DFT results

[DFT (LDA)] PtNiSi2, (010) film, about 11 Å thick (on the ordered crystal's own axes): density of states within about 0.2 eV of the Fermi level = 0.340 states/eV per atom
[DFT-PBEsol] In4GaSb2P3 (No. 8): energy of formation = -0.13 eV/atom
[DFT-PBE] Al6As5P(10-10) surface (No. 157), film thickness 18.1 Å: ionization energy = 5.34 eV
[DFT-PBE] Si13C3 (No. 6), neutral V_Si center (site 4 of 13), 32-atom supercell, Si-rich conditions: defect formation energy = 1.19 eV
[optB88-vdW] TaWS3Te (No. 156): density of states within about 0.4 eV of the Fermi level = 0.379 states/eV per atom
[DFT (r2SCAN)] ordered W0.6Mo0.4Si2(010) surface (No. 69), film thickness 7.8 Å: surface energy = 2.53 J/m2
[DFT-PBE] eta2-AlCu (C2/m), neutral Al vacancy (next to 6 Al and 6 Cu), 30-atom cell: density of states within about 0.4 eV of the Fermi level = 0.244 states/eV per atom
[DFT-PBEsol] Ga2AsCl (Pmn21): energy of formation = -0.42 eV/atom
[PW91] copper zinc indium selenide (CuZn2InSe4) (No. 121), neutral V_Zn center, 32-site supercell, all Δμ = 0 relative to the elemental phases (remark: doubtful: it includes the strain energy of another functional's geometry): defect formation energy = 1.97 eV
[r²SCAN+D3(BJ)] BiSbSe2Te (No. 160), nanosheet, 2-layer-thick film: ionization energy = 5.59 eV
[DFT-PBEsol] defect chalcopyrite HgGa2Se4 (I-4), neutral Se-on-Ga antisite (site 2 of 2), 35-atom cell (remark: doubtful: the result may have an error that comes from the set-up or the analysis): largest spin moment on one atom = 0.217 μB
[PBE+D3(BJ)] Sr2SnBiP2 (P4mm): density of states within about 0.4 eV of the Fermi level = 0.268 states/eV per atom
[DFT (r2SCAN)] cobalt ruthenium silicide (CoRuSi4) (No. 59): volume = 13.6 Å³/atom
[DFT-PBEsol] magnesium lead bromide (MgPb2Br6) (No. 162): bulk modulus = 32 GPa
[DFT (LDA)] L12 AgAu3 (Pm-3m), Li substituting for Ag, 1 in 8 (remark: doubtful: it includes the strain energy of another functional's geometry): substitution energy = -1.24 eV
[RPBE] ordered Zr0.25Ti0.75O2 (No. 8), neutral V_O center (site 5 of 8), simulation box of 36 atoms (remark: doubtful: the moment doesn't fit the electron count, so bands are partly filled on this k-mesh): net spin moment of the cell = 0.667 μB, largest spin moment on one atom = 0.182 μB
[DFT-PBEsol] InGaSTe (Pmn21), (100) surface, 6.1 Å film: ionization energy = 5.11 eV
[PBE+D3(BJ)] HfTiSSe3 (No. 6), nanosheet, 2-layer-thick film (remark: doubtful): density of states within about 0.2 eV of the Fermi level = 0.148 states/eV per atom
[DFT-PBEsol] rhenium tungsten molybdenum oxide (ReWMoO9) (No. 10): density of states within about 0.4 eV of the Fermi level = 0.130 states/eV per atom
[DFT (r2SCAN)] ZrMo2 intermetallic (No. 141), Nb_Zr center, doped at 1 in 8, biaxially strained by -0.8% in the (001) plane: substitution energy = 0.51 eV
[DFT (r2SCAN)] cobalt palladium nickel silicide (CoPdNiSi6) (No. 156), Pt_Ni center, 1 out of 4: lattice constant a = 3.848 Å, lattice constant c = 9.769 Å, mean distance from the doped site to its 8 nearest neighbours = 2.472 Å, change in volume per atom = 1.838 %
[GFN1-xTB (tight binding)] Ga3PO7 (R3m): volume = 11.8 Å³/atom; vs experimental value: volume 10.98 Å³/atom (293 K, diffraction)
[DFT (LDA)] Ti3CN2 (No. 2): density of states within about 0.4 eV of the Fermi level = 0.350 states/eV per atom
[DFT (LDA)] ordered ZnS0.5Se0.5 (No. 121), P_S center (site 2 of 2), with 12.5% phosphorus: calculated widest gap near the Fermi level = 1.348 eV, calculated gap between filled and empty levels = 0.000 eV
[DFT-PBEsol] NiCu2 intermetallic (No. 71), (100) facet, film thickness 3.7 Å: mean distance to the nearest neighbour = 2.387 Å, distance between the film's outermost nuclei = 2.406 Å, shortest distance between two atoms = 2.252 Å
[DFT-PBE] magnesium metasilicate(100) surface (No. 12), film thickness 15.6 Å: mean distance to the nearest neighbour = 1.786 Å, distance between the film's outermost nuclei = 14.51 Å, shortest distance between two atoms = 1.630 Å
[DFT-PBE] titanium monosilicide, (100)-cut slab, t ≈ 10 Å, outermost Si atoms replaced with V: work function = 3.68 eV
[DFT (LDA)] MoB-type tungsten monoboride(110) surface, film thickness 4.4 Å: density of states within about 0.4 eV of the Fermi level = 0.447 states/eV per atom
[r²SCAN+D3(BJ)-ATM] Ga3Al3AsSb5 (No. 1), neutral As_Ga center (next to 1 As and 3 Sb), 24-site supercell, all Δμ = 0 relative to the elemental phases (remark: doubtful): defect formation energy = 1.68 eV
[DFT (r2SCAN)] CoAgAl4 intermetallic (No. 166): calculated band gap = 0.00 eV
[DFT-PBEsol] GaTaC2 (R3m), neutral Ga-on-Ta antisite, 28-atom cell (remark: doubtful): net spin moment of the cell = 0.005 μB
[SevenNet-l3i5 (machine-learned potential)] In3SbBi2 (No. 156): energy of formation = -0.02 eV/atom